First-principles data

When ordered Sr₀.₅Ca₀.₅S (space group #123) is calculated with DFT (PBEsol), the transverse speed of sound in a polycrystal is 3.408 km/s and the elastic Debye temperature is 386.0 K. When Mo3W (space group Fm-3m) is calculated with PET-OMAD-S (machine-learned potential), the transverse speed of sound in a polycrystal is 2.798 km/s and the elastic Debye temperature is 375.5 K. We ran DFT-LDA on Hg₃PbF₈ (space group #221) and found that its transverse speed of sound in a polycrystal is 1.565 km/s and its elastic Debye temperature is 218.2 K. When GaAl₂As₂Sb (space group #119) is calculated with DFT (PBEsol), the transverse speed of sound in a polycrystal is 2.845 km/s and the elastic Debye temperature is 322.5 K. We ran DFT (PBEsol) on Li2BrCl (space group P4/mmm) and found that its transverse speed of sound in a polycrystal is 2.665 km/s and its elastic Debye temperature is 334.8 K. When Y₃AgIr₂ (space group #164) is calculated with PET-OMAD-S (machine-learned potential), the transverse speed of sound in a polycrystal is 1.952 km/s and the elastic Debye temperature is 239.2 K. We ran PET-OMAD-S (machine-learned potential) on L12 PdAu3 (space group Pm-3m) and found that its transverse speed of sound in a polycrystal is 1.372 km/s and its elastic Debye temperature is 182.7 K. When ordered BeTe₀.₅S₀.₅ (space group #115) is calculated with PET-OMAD-S (machine-learned potential), the transverse speed of sound in a polycrystal is 3.465 km/s and the elastic Debye temperature is 436.0 K. When magnesium silicide (Mg₂Si) (space group #225) (-3% uniaxial deformation along [001]) is calculated with DFT (PBEsol), the transverse speed of sound in a polycrystal is 4.697 km/s and the elastic Debye temperature is 562.9 K. Experimentally, unstrained Mg2Si (Fm-3m) has a Debye temperature of 570 K (from elastic constants, resonant ultrasound). When ordered Mg₀.₅Zn₀.₅O (space group #123) is calculated with PET-OMAD-S (machine-learned potential), the transverse speed of sound in a polycrystal is 4.351 km/s and the elastic Debye temperature is 678.8 K. We ran DFT (PBEsol) on BaHgO₂ (space group #166) (biaxially strained by -1% in the (0001) plane) and found that its transverse speed of sound in a polycrystal is 1.314 km/s and its elastic Debye temperature is 155.5 K. We ran DFT-LDA on ordered Zn₀.₅Cd₀.₅Te (space group #115) and found that its transverse speed of sound in a polycrystal is 1.788 km/s and its elastic Debye temperature is 192.1 K. We ran PET-OMAD-S (machine-learned potential) on ordered HfNiSn₀.₂₅Ge₀.₇₅ (space group #215) and found that its transverse speed of sound in a polycrystal is 2.639 km/s and its elastic Debye temperature is 341.9 K. When cubic lithium antimonide (+0.8% uniaxial deformation along [110]) is calculated with DFT (PBEsol), the transverse speed of sound in a polycrystal is 2.812 km/s and the elastic Debye temperature is 357.3 K. When ordered Zn₀.₇₅Hg₀.₂₅Se (space group #215) is calculated with DFT (PBEsol), the transverse speed of sound in a polycrystal is 1.950 km/s and the elastic Debye temperature is 225.9 K. When Ba4Se3O (space group Pm-3m) is calculated with DFT (PBEsol), the transverse speed of sound in a polycrystal is 2.209 km/s and the elastic Debye temperature is 229.1 K. When YTaS₄ (space group #13) is calculated with DFT (PBEsol), the transverse speed of sound in a polycrystal is 2.383 km/s and the elastic Debye temperature is 288.3 K. We ran DFT (PBEsol) on CuAu-ordered GaAlAs2 (space group P-4m2) and found that its transverse speed of sound in a polycrystal is 3.028 km/s and its elastic Debye temperature is 353.3 K. We ran DFT (PBEsol) on GaB₂N₂P (space group #119) and found that its transverse speed of sound in a polycrystal is 6.131 km/s and its elastic Debye temperature is 949.5 K. When alpha-beryllium sulfate (biaxially strained by +2.4% in the (001) plane) is calculated with DFT (PBEsol), the transverse speed of sound in a polycrystal is 3.655 km/s and the elastic Debye temperature is 516.0 K. When ordered Mg₂Sn₀.₂₅Ge₀.₇₅ (space group #221) is calculated with DFT (PBEsol), the transverse speed of sound in a polycrystal is 3.411 km/s and the elastic Debye temperature is 397.4 K. We ran PET-OMAD-S (machine-learned potential) on ordered Ta₀.₂₅Nb₀.₇₅P (space group #5) and found that its transverse speed of sound in a polycrystal is 3.532 km/s and its elastic Debye temperature is 469.2 K. When ordered AgBr₀.₂₅Cl₀.₇₅ (space group #221) is calculated with DFT (PBEsol), the transverse speed of sound in a polycrystal is 1.186 km/s and the elastic Debye temperature is 145.7 K. When Zn4Se3S (space group P-43m) is calculated with DFT (PBEsol), the transverse speed of sound in a polycrystal is 2.409 km/s and the elastic Debye temperature is 288.1 K.